Net moment, by material and method

### UNi2 (P63/mmc)
| source | value | notes |
|---|---|---|
| measured | 0.0433 μB | saturation moment per atom, hexagonal Laves |
| measured | 0.04 μB | saturation moment per atom |
| r2SCAN | 0 μB/atom | calculated |
| PBE | 0.49 μB/atom | calculated |

### UGa2 (P6/mmm)
| source | value | notes |
|---|---|---|
| measured | 0.903 μB | saturation moment per atom, hexagonal, single crystal, 4.2 K, easy direction |
| PBE | 0 μB/atom | calculated |
| r2SCAN | 0 μB/atom | calculated |

### KYbO2 (R-3m)
| source | value | notes |
|---|---|---|
| measured | 0.3675 μB | saturation moment per atom, powder, 0.54 K, pulsed-field magnetization |
| r2SCAN | 0.25 μB/atom | calculated |

### CeCo12B6 (R-3m)
| source | value | notes |
|---|---|---|
| measured | 0.237 μB | saturation moment per atom, SrNi12B6 type, 77 K |
| measured | 0.24 μB | saturation moment per atom, 4 K, at 2 T |
| r2SCAN | 0.465 μB/atom | calculated |

### MgCu2-type GdCo2
| source | value | notes |
|---|---|---|
| measured | 1.65 μB | saturation moment per atom, C15 |
| measured | 1.6 μB | saturation moment per atom, MgCu2 type |
| measured | 1.653 μB | saturation moment per atom, saturation magnetization |
| measured | 1.63 μB | saturation moment per atom, C15 cubic Laves |
| r2SCAN | 1.703 μB/atom | calculated |

### cubic BaFeO3 (Pm-3m)
| source | value | notes |
|---|---|---|
| measured | 0.7 μB | saturation moment per atom, cubic perovskite, powder, in a saturating field, magnetisation |
| r²SCAN+SOC | 0.799 μB/atom | calculated |
| HSE06 | 0.8 μB/atom | calculated |
| PBEsol | 0.701 μB/atom | calculated |
| LDA | 0.692 μB/atom | calculated |
| r2SCAN | 0.8 μB/atom | calculated |
| optPBE-vdW | 0.7 μB/atom | calculated |
| HISS | 0.8 μB/atom | calculated |
| rVV10+U | 0.822 μB/atom | calculated |

### Ni2In-type Mn2Sn (P63/mmc)
| source | value | notes |
|---|---|---|
| measured | 0.9 μB | saturation moment per atom |
| RPBE | 2.012 μB/atom | calculated |
| PBEsol | 1.946 μB/atom | calculated |
| revPBE | 1.938 μB/atom | calculated |
| LDA | 1.772 μB/atom | calculated |
| revTPSS | 2.03 μB/atom | calculated |
| PBE | 2.002 μB/atom | calculated |

### NdAlSi (I41md)
| source | value | notes |
|---|---|---|
| measured | 0.9667 μB | saturation moment per atom, noncentrosymmetric tetragonal I4_1md, single crystal, in a saturating field, 2 K, magnetometry |
| PBE | 1.142 μB/atom | calculated |